{"compound": "face-centered cubic Ru", "method": "DFT (LDA)", "lattice constant a [Å]": 3.745, "density [g/cm³]": 12.78, "mean distance to the nearest neighbour [Å]": 2.648, "lab value": "Ru (P63/mmc): density = 12.2 g/cm³ (at STP)"}
{"compound": "rutile WO2", "method": "DFT (LDA)", "lattice constant a [Å]": 4.938, "lattice constant c [Å]": 2.666, "density [g/cm³]": 11.03, "mean distance to the nearest neighbour [Å]": 1.957, "shortest distance from W to its first shell of neighbours [Å]": 1.957, "longest distance from W to its first shell of neighbours [Å]": 2.033, "lab value": "WO2 (P21/c): density = 11.05 g/cm³"}
{"compound": "alpha-GaPO4", "space_group": "P3121", "method": "DFT (PBE)", "lattice constant a [Å]": 5.010, "lattice constant c [Å]": 11.26, "density [g/cm³]": 3.353, "mean distance to the nearest neighbour [Å]": 1.596, "shortest distance from P to its first shell of neighbours [Å]": 1.547, "longest distance from P to its first shell of neighbours [Å]": 1.547, "lab value": "a = 4.874, c = 11.033 Å (α-quartz structure, 173 K, diffraction), density = 3.57 g/cm³ (α-quartz homeotype, single crystal, 298 K)"}
{"compound": "rhombohedral SnGe3", "space_group": "R3m, No. 160", "system": "-1.5% [11-20] uniaxial strain", "method": "DFT (r2SCAN)", "lattice constant a [Å]": 4.177, "lattice constant c [Å]": 20.54, "density [g/cm³]": 5.455, "mean distance to the nearest neighbour [Å]": 2.503, "shortest distance from Ge to its first shell of neighbours [Å]": 2.454, "longest distance from Ge to its first shell of neighbours [Å]": 2.652}
{"compound": "tetragonal SnSi4Ge5", "space_group": "I-4m2, No. 119", "method": "DFT (PBE)", "lattice constant a [Å]": 4.039, "lattice constant c [Å]": 28.60, "density [g/cm³]": 4.229, "mean distance to the nearest neighbour [Å]": 2.457}
{"compound": "Sr2WCrO6", "space_group": "Fmmm", "method": "PBE+U", "lattice constant a [Å]": 7.869, "lattice constant b [Å]": 8.042, "lattice constant c [Å]": 8.091}
{"compound": "monoclinic Al5Cu2Ni2Ir", "space_group": "Cm, No. 8", "method": "DFT (PBE)", "lattice constant a [Å]": 12.04, "lattice constant b [Å]": 4.034, "lattice constant c [Å]": 6.804, "density [g/cm³]": 6.809, "mean distance to the nearest neighbour [Å]": 2.456, "β of the conventional cell [°]": 122.4}
{"compound": "orthorhombic MoWTa2S8", "space_group": "Pmm2, No. 25", "system": "+2.4% [100] uniaxial strain", "method": "PBE+D3(BJ)", "lattice constant a [Å]": 3.310, "lattice constant b [Å]": 11.94, "lattice constant c [Å]": 5.573, "density [g/cm³]": 6.771, "mean distance to the nearest neighbour [Å]": 2.424, "shortest distance from Ta to its first shell of neighbours [Å]": 2.450}
{"compound": "tetragonal Al3Zr", "system": "at 6 GPa", "method": "DFT (r2SCAN)", "lattice constant a [Å]": 3.935, "lattice constant c [Å]": 16.92, "density [g/cm³]": 4.365, "mean distance to the nearest neighbour [Å]": 2.784, "shortest distance from Al to its first shell of neighbours [Å]": 2.782, "longest distance from Al to its first shell of neighbours [Å]": 2.965, "lab value": "Al3Zr (I4/mmm) at ambient pressure: a = 4.009, c = 17.261 Å (diffraction); Al3Zr (tetragonal, I4/mmm) at ambient pressure: density = 4.1 g/cm³"}
{"compound": "orthorhombic TaBiSr2O6", "space_group": "Pmm2, No. 25", "system": "at 6 GPa", "method": "DFT (PBEsol)", "lattice constant a [Å]": 3.938, "lattice constant b [Å]": 7.559, "lattice constant c [Å]": 5.163, "density [g/cm³]": 7.144, "mean distance to the nearest neighbour [Å]": 2.075, "shortest distance from Sr to its first shell of neighbours [Å]": 2.364}
{"compound": "PbSiGe2", "space_group": "Pmm2", "method": "DFT (PBE)", "lattice constant a [Å]": 4.202, "lattice constant b [Å]": 4.252, "lattice constant c [Å]": 6.092, "density [g/cm³]": 5.806, "mean distance to the nearest neighbour [Å]": 2.551, "shortest distance from Pb to its first shell of neighbours [Å]": 2.678}
{"compound": "C36 NbCo2", "space_group": "P63/mmc", "system": "+0.8% uniaxial strain along [1-100]", "method": "DFT (r2SCAN)", "lattice constant a [Å]": 4.744, "lattice constant c [Å]": 15.37, "density [g/cm³]": 9.399, "mean distance to the nearest neighbour [Å]": 2.483, "shortest distance from Co to its first shell of neighbours [Å]": 2.331, "longest distance from Co to its first shell of neighbours [Å]": 2.392, "lab value": "unstrained NbCo2 (C36, P63/mmc): a = 4.74, c = 15.46 Å"}
{"compound": "HfSeTe", "system": "two-dimensional crystal", "method": "DFT (PBE)", "lattice constant a [Å]": 3.857, "mean distance to the nearest neighbour [Å]": 2.752, "height between the outermost atoms [Å]": 3.350, "shortest distance from Hf to its first shell of neighbours [Å]": 2.675, "longest distance from Hf to its first shell of neighbours [Å]": 2.907}
{"compound": "delafossite InCuO2", "space_group": "R-3m, No. 166", "method": "DFT (PBEsol)", "lattice constant a [Å]": 3.310, "lattice constant c [Å]": 17.31, "density [g/cm³]": 6.380, "mean distance to the nearest neighbour [Å]": 1.915, "shortest distance from O to its first shell of neighbours [Å]": 1.824, "longest distance from O to its first shell of neighbours [Å]": 1.824, "lab value": "a = 3.292, c = 17.388 Å (delafossite)"}
{"compound": "CuP2", "space_group": "P21/c", "system": "+2.4% uniaxial strain along [010]", "method": "DFT (PBEsol)", "lattice constant a [Å]": 5.698, "lattice constant b [Å]": 4.878, "lattice constant c [Å]": 7.369, "density [g/cm³]": 4.412, "mean distance to the nearest neighbour [Å]": 2.216, "shortest distance from Cu to its first shell of neighbours [Å]": 2.245, "lab value": "CuP2 (P21/c): a = 5.8, b = 4.806, c = 7.526 Å (X-ray diffraction, on the paper's own axes); unstrained CuP2 (P21/c): density = 4.2 g/cm³"}
{"compound": "rutile TiO2", "space_group": "P42/mnm", "system": "-3% biaxial strain in the (001) plane", "method": "DFT (PBEsol)", "lattice constant a [Å]": 4.460, "lattice constant c [Å]": 3.013, "density [g/cm³]": 4.424, "mean distance to the nearest neighbour [Å]": 1.918, "shortest distance from O to its first shell of neighbours [Å]": 1.918, "longest distance from O to its first shell of neighbours [Å]": 1.949, "lab value": "unstrained TiO2 (rutile, P42/mnm): density = 4.2 g/cm³ (specific gravity); unstrained TiO2 (tP6, P42/mnm): a = 4.59 Å"}
{"compound": "trigonal Zn2MgS3", "space_group": "P3m1, No. 156", "method": "DFT (PBEsol)", "lattice constant a [Å]": 3.850, "lattice constant c [Å]": 18.98, "density [g/cm³]": 3.426, "mean distance to the nearest neighbour [Å]": 2.344}
{"compound": "orthorhombic Nb3TaAs2P2", "space_group": "Pmm2, No. 25", "system": "+2.4% [001] uniaxial strain", "method": "DFT (r2SCAN)", "lattice constant a [Å]": 3.361, "lattice constant b [Å]": 3.383, "lattice constant c [Å]": 11.88, "density [g/cm³]": 8.252, "mean distance to the nearest neighbour [Å]": 2.566, "shortest distance from Ta to its first shell of neighbours [Å]": 2.539}
{"compound": "MgCd2O3", "space_group": "P-3m1", "system": "-1% biaxial strain in the (0001) plane", "method": "DFT (PBE)", "lattice constant a [Å]": 3.210, "lattice constant c [Å]": 8.174, "density [g/cm³]": 6.764, "mean distance to the nearest neighbour [Å]": 2.265, "shortest distance from Cd to its first shell of neighbours [Å]": 2.354, "longest distance from Cd to its first shell of neighbours [Å]": 2.380}
{"compound": "monoclinic Ti4GeSi7", "space_group": "C2, No. 5", "method": "DFT (PBE)", "lattice constant a [Å]": 4.840, "lattice constant b [Å]": 8.300, "lattice constant c [Å]": 8.605, "density [g/cm³]": 4.426, "mean distance to the nearest neighbour [Å]": 2.545, "β of the conventional cell [°]": 90.03}
{"compound": "orthorhombic Al8EuSr", "space_group": "Cmmm, No. 65", "system": "-4.5% equibiaxial strain in (001)", "method": "DFT (PBE)", "lattice constant a [Å]": 5.944, "lattice constant b [Å]": 10.73, "lattice constant c [Å]": 6.489, "density [g/cm³]": 3.655, "mean distance to the nearest neighbour [Å]": 2.693, "shortest distance from Eu to its first shell of neighbours [Å]": 3.222}
{"compound": "TiSnS3Se", "space_group": "P3m1", "method": "PBE+D3(BJ)", "lattice constant a [Å]": 3.570, "lattice constant c [Å]": 11.47, "density [g/cm³]": 4.482, "mean distance to the nearest neighbour [Å]": 2.525}
{"compound": "hexagonal ZnS", "space_group": "P63mc, No. 186", "method": "DFT (PBEsol)", "lattice constant a [Å]": 3.788, "lattice constant c [Å]": 49.51, "density [g/cm³]": 4.209, "mean distance to the nearest neighbour [Å]": 2.320, "shortest distance from Zn to its first shell of neighbours [Å]": 2.319, "longest distance from Zn to its first shell of neighbours [Å]": 2.324, "lab value": "a = 3.82, c = 50.08 Å (16-layer polytype, diffraction); ZnS (phase not stated): density = 4.079 g/cm³ (300 K)"}
{"compound": "orthorhombic Al6Fe6Zr", "space_group": "Immm, No. 71", "method": "DFT (PBE)", "lattice constant a [Å]": 4.948, "lattice constant b [Å]": 8.414, "lattice constant c [Å]": 8.530}